Calculated properties

crystal & symmetry & experimental value & functional & volume [Å³/atom] \\
\hline
CsLaSTe & R3m, no. 160 & - & PET-MAD-S 1.6 (machine-learned potential) & 37 \\
Hf2Cu2Ga & P4/mbm, no. 127 & - & DFT (PBEsol) & 16 \\
V2Pt & Fmmm & - & MEAM (force field) & 14 \\
Co2V2O7 & C2/m, no. 12 & Co2V2O7 (P21/c): volume 11.71 Å³/atom (diffraction) & SevenNet-0 (machine-learned potential) & 12 \\
Ac4O4Br3Cl & I4mm & - & r2SCAN meta-GGA & 23 \\
AgCuIn2Se4 & I-42m, no. 121 & - & PET-OMAD-S (machine-learned potential) & 26 \\
IrCo6Ni5 & Immm & - & PET-OMat-S (machine-learned potential) & 11 \\
Cs2Pt3S4 & Fmmm & volume 26.22 Å³/atom (diffraction) & DFT (PBEsol) & 26 \\